First-principles data

When tetragonal SiS2 in I-42d is calculated with PBE+D3(BJ), the volume is 21 Å³/atom. As measured, it has a volume of 21.34 Å³/atom (diffraction).